| Compound | Space group | System | Functional | Remark | Magnetic moment [μ_B/atom] | experiment |
|---|---|---|---|---|---|---|
| (110)-oriented HfWFe2 surface | P4/mmm, #123 | 8.5 Å thick film | DFT-PBEsol | doubtful | 0.13 | - |
| diiron arsenide (Fe2As) | P4/nmm, #129 | (001)-oriented surface, 11.6 Å thick film | DFT-r2SCAN | - | 1.68 | - |
| CrFeCoZn | F-43m | (110) surface, 6.1 Å film | DFT (LDA) | - | 1.42 | - |
| Co3Ga | P63/mmc | (0001) surface, 4.0 Å film | DFT-PBEsol | - | 1.14 | - |
| CrNiTe2 | Imm2 | (010) surface, 5.7 Å film | DFT-PBEsol | - | 0.93 | - |
| MnFePtNi | P4mm | (110) surface, 7.6 Å film | DFT-PBEsol | - | 1.93 | - |
| 1T-vanadium ditelluride | - | - | r2SCAN+rVV10 | - | 0.42 | - |
| LaCoNi4 | Cmmm, #65 | - | DFT-r2SCAN | - | 0.50 | - |
| Fe3Ni2 | R-3m | (0001) surface, 12.3 Å film | DFT-PBEsol | - | 1.92 | - |
| Fe2PtCo | Pmmm, #47 | - | DFT-PBE | - | 1.85 | - |
| dicobalt boride (Co2B) | I4/mcm, #140 | (101)-oriented surface, 4.8 Å thick film | DFT (LDA) | - | 0.65 | - |
| nickel (Ni) | - | - | RPBE | - | 0.66 | saturation moment per atom = 0.6 μB (bulk) |
| (010)-oriented CoPtNi surface | Imm2, #44 | 9.1 Å thick film | vdW-DF-cx | - | 0.98 | - |
| rhombohedral lanthanum orthoferrite | - | - | DFT-PBEsol | - | 0.67 | LaFeO3 (orthorhombic perovskite, Pnma): saturation moment per atom = 0.0088 μB (single crystal, in a saturating field, weak ferromagnetic moment of canted antiferromagnet) |
| LiCoPO4 | I-4 | (100) surface, 9.5 Å film | WC | - | 0.43 | - |
| NaMnSb | P4/nmm | (100) surface, 6.5 Å film | DFT-PBEsol | not the ground state | 0.99 | - |
| WVO4 | Cmmm | - | DFT-PBE | - | 0.35 | - |
| vanadium monoselenide (VSe) | P63/mmc, #194 | (11-20)-oriented surface, 5.5 Å thick film | PW91 | not the ground state | 0.27 | - |
| Hf2CrCN2 | I4mm, #107 | - | DFT-PBE | - | 0.44 | - |
| cobalt aluminide (CoAl) | R-3m, #166 | (10-10)-oriented surface, 3.9 Å thick film | DFT-PBE | - | 0.47 | - |
| Sr2ZrRuO6 | I4/m, #87 | - | DFT-PBE | - | 0.20 | - |
| KFe2As2 | I4/mmm, #139 | - | DFT-PBE | - | 0.32 | - |
| Cr2GaC MAX phase | P63/mmc | (10-10) surface, 12.3 Å film | DFT-PBEsol | - | 0.28 | - |
| (111)-oriented bcc iron surface | - | 5.6 Å thick film | DFT-PBEsol | doubtful | 2.41 | - |
| (001)-oriented PtNi2 surface | Immm, #71 | 11.6 Å thick film | DFT-PBEsol | - | 0.58 | - |
| FeCu | P4/mmm, #123 | - | vdW-DF-cx | - | 1.29 | FeCu (alloy, Fm-3m): saturation moment per atom = 1.162 μB (0 K, saturation magnetization) |
| AlFe | Pm-3m | (110) surface, 10.1 Å film | DFT (LDA) | - | 0.56 | - |
| cobalt (Co) | Fm-3m, #225 | - | DFT-PBEsol | - | 1.62 | saturation moment per atom = 1.7 μB (close-packed cubic) |
| iron(II) chloride (FeCl2) | R-3m, #166 | two-dimensional (2D) nanosheet, 3-layer | LDA (VWN) | - | 1.33 | - |
| Ti3CuAl2 | P2/m, #10 | - | DFT-PBEsol | - | 0.00 | - |
| NiCu | C2/m, #12 | - | revPBE | - | 0.10 | - |
| (11-20)-oriented NiFe surface | P-6m2, #187 | 6.3 Å thick film | DFT-PBE | - | 1.76 | - |